TiO₂ (space group P3₁21, no. 152), +1.6% uniaxial strain along [1-100] by GFN1-xTB (tight binding) (remark: doubtful) => volume 17.1 Å³ per atom [expt.: unstrained TiO2 (P42/mnm): volume = 10.41 Å³/atom (diffraction)]
Zr₂HfN₃ (space group P3̄m1, no. 164) by DFT (r2SCAN) => density of states within about 0.2 eV of the Fermi level 0.306 states/eV per atom
1T'-TaTe₂, -4.5% uniaxial strain along [100], other dimensions held by PBE+D3(BJ) => mean distance to the nearest neighbour 2.723 Å, shortest distance from Ta to its first shell of neighbours 2.662 Å, longest distance from Ta to its first shell of neighbours 2.880 Å
Sn₂GeSi (space group Cm, no. 8), +1.6% uniaxial strain along [100], other dimensions held by GFN1-xTB (tight binding) => energy relative to the unstrained cell 2.254 meV/atom, uniaxial stress, positive in tension 1.593 GPa